Compound	Symmetry	System	Functional	Remark	Result	experimental value
AlCs2HF4	P4/mmm, tetragonal	-	DFT (PBEsol)	-	elastic-constant Debye temperature TD 241.9 K	-
ScTeI	Pmmn, orthorhombic	freestanding sheet, 2 layers	mTASK	-	conduction band minimum below the vacuum level 3.71 eV	-
MoCu	P4/mmm	(110) surface, 5.4 Å film	r2SCAN meta-GGA	-	average DOS within approximately ±0.2 eV of the Fermi level 1.383 states/eV per atom	-
Pt3PdRh4O8	R-3m, rhombohedral	-	DFT (PBEsol)	-	cell volume per atom 11.7 Å³/atom	-
NbAsO5	P4/n, tetragonal	substitutional zirconium impurity at the niobium site (ZrNb), 1 in 4	r2SCAN+rVV10	doubtful: the cell's symmetry or starting geometry may have kept it from a lower structure	calculated highest occupied to lowest unoccupied eigenvalue gap 0.000 eV	-
SrGeOSe2	P212121	-	DFT (PBEsol)	-	calculated electronic band gap 2.19 eV	band gap = 3.16 eV (UV-vis diffuse reflectance)
Au2CsF7	C2/c, monoclinic	(0 0 1) slab, 9.4 Å film	r2SCAN meta-GGA	-	surface energy per unit area 0.11 J m⁻²	-
ordered Hg0.8Zn0.2Se0.4Te0.6	Imm2, orthorhombic	(1 0 0) slab, 6.6 Å film	PBEsol+D3	doubtful: it includes the strain energy of another functional's geometry	surface energy per unit area 0.45 J m⁻²	-
Bi2Ti2O7	C2/m	-	r2SCAN meta-GGA	-	hole eff. mass (directional harmonic avg.) 1.688 m0	-
Bi2AsS2	C2/m, monoclinic	-	r2SCAN+SOC	doubtful: it includes the strain energy of another functional's geometry	heat of formation -0.20 eV per atom	-
Bi2Pd5Sr	Immm, orthorhombic	(0 0 1) slab, 17.2 Å film	r2SCAN+SOC	-	electron work function 4.20 eV	-
InHf5	P-62m, hexagonal	substitutional zirconium impurity at the hafnium site (ZrHf) (next to 10 Hf and 2 In), 1 in 30	HSE06 hybrid DFT	-	ΔE_sub -0.08 eV	-
YLa3O6	R-3, rhombohedral	substitutional nitrogen impurity at the oxygen site (NO) (site 1 of 2), 1 in 24	SevenNet-l3i5 (machine-learned potential)	-	ΔE_sub 5.27 eV	-
ordered In0.5Ga0.5S0.5Se0.5	Pmn2_1, orthorhombic	(1 0 0) slab, 7.8 Å film	HLE16	-	conduction band minimum below the vacuum level 5.46 eV	-
GaIn2Se3	C2/m, monoclinic	substitutional silicon impurity at the indium site (SiIn) (next to 1 In and 3 Se), 1 in 12	r2SCAN+D3(BJ)	-	ΔE_sub 1.93 eV	-
HfGeO4	P-42_1m, tetragonal	(1 0 0) slab, 6.9 Å film	WC	doubtful: it includes the strain energy of another functional's geometry	surface energy per unit area 1.24 J m⁻²	-
HgCu2SiSSe3	Cm, monoclinic	(0 1 0) slab, 4.0 Å film	DFT (PBEsol)	-	surface energy per unit area 0.40 J m⁻²	-
Rb2FeSe2O6	R-3m	neutral O interstitial, 44-atom cell, from the pure elements	HSE06 hybrid DFT	doubtful: it includes the strain energy of another functional's geometry	formation energy 1.43 eV	-
LiGeSe2	P-1, triclinic	substitutional aluminum impurity at the germanium site (AlGe) (site 3 of 3), 1 in 6	HSE06 hybrid DFT	-	calculated highest occupied to lowest unoccupied eigenvalue gap 0.000 eV	-
Ni2Co6PtIr	Pm, monoclinic	-	r2SCAN meta-GGA	-	mean separation ⟨d⟩ between iridium and its 12 closest neighbors 2.603 angstrom; mean separation ⟨d⟩ between platinum and its 12 closest neighbors 2.613 angstrom	-
Ti4CrGa3	I4/mmm	(100) surface, 4.3 Å film	DFT (PBEsol)	-	electron work function 4.26 eV	-
Zn3CuAu2Sc3	P-62m, hexagonal	(10-10) slab, 18.2 Å film	r2SCAN+SOC	-	average DOS within approximately ±0.2 eV of the Fermi level 0.671 states/eV per atom	-
Zn2HgS3	R3m, rhombohedral	-	WC	doubtful: it includes the strain energy of another functional's geometry	heat of formation -0.56 eV per atom	-
Co4Ni3	Immm	(100) surface, 3.6 Å film	DFT (PBEsol)	-	electron work function 4.52 eV	-